formula	space group	case	functional	remark	result	measured
TlIn4I4Br	Immm	-	DFT (PBEsol)	-	bulk modulus 18 GPa	-
Co4Ni6CuAg	I4/mmm, no. 139	-	DFT (PBEsol)	-	energy of mixing from Co2Ni3Cu and Co2Ni3Ag in the P4/mmm structure 1.216 meV/atom; Poisson's ratio (Hill average) 0.300; longitudinal speed of sound in a polycrystal 5.973 km/s; transverse speed of sound in a polycrystal 3.195 km/s; elastic Debye temperature 477.9 K	-
V3P	Pm-3n	-	DFT (r2SCAN)	-	formation energy -0.7 eV per atom	-
Hf2RhCu3	P4mm	-	r²SCAN-L	-	density of states within about 0.2 eV of the Fermi level 0.496 states/eV per atom	-
fluorite-type LuH2	Fm-3m, no. 225	[001]–[110] shear strain: +3%	DFT (r2SCAN)	without LO-TO splitting	highest zone-center phonon 1231 cm⁻¹	unstrained LuH2 (Fm-3m): highest zone-centre phonon = 1200 cm⁻¹ (powder, Raman spectroscopy)
cubic BAs	F-43m, no. 216	-	DFT (PBEsol)	-	static dielectric constant 10	-
LaCd	Cmcm, no. 63	-	DFT (r2SCAN)	-	lowest optical phonon at the zone centre (negative if imaginary) 61.49 cm⁻¹	-
VFeSb	F-43m	-	AM05	-	volume 16 Å³ per atom	-
hcp Pd	-	-	DFT (LDA)	-	bulk modulus 224 GPa	Pd (Fm-3m): bulk modulus = 180.8 GPa (298 K, isothermal)
Hf2Zr3VN6	P-62m, no. 189	-	HSEsol	-	density of states within about 0.4 eV of the Fermi level 0.211 states/eV per atom; spin polarisation near the Fermi level 4.83 %; largest spin moment on one atom 1.495 μB	-
RbIF	I4/mmm, no. 139	-	hybrid DFT (HSE06)	-	volume 31 Å³ per atom	-
CuBrCl	P21/m, no. 11	-	r²SCAN+D3(BJ)	doubtful	volume 23 Å³ per atom	-
YPdSn	P-62m, no. 189	lattice parameters set to LaPdSn values	PBEsol+U	-	calculated band gap 0.0 eV	-
V4Cu2CN	P-3m1, no. 164	-	PET-OMAD-S (machine-learned potential)	-	elastic constant C44 80.06 GPa; Poisson's ratio (Hill average) 0.301; longitudinal speed of sound in a polycrystal 6.537 km/s; transverse speed of sound in a polycrystal 3.488 km/s; elastic Debye temperature 522.3 K	-
YTi3	Cmcm	-	PET-OMat-S (machine-learned potential)	-	lowest optical phonon at the zone centre (negative if imaginary) 80.20 cm⁻¹	-
Y4CSeS2	P2/m, no. 10	-	DFT (PBEsol)	-	lowest optical phonon at the zone centre (negative if imaginary) 110.5 cm⁻¹; electron-phonon coupling constant λ 0.312; electrons' mean free path at 300 K 8.306 nm	-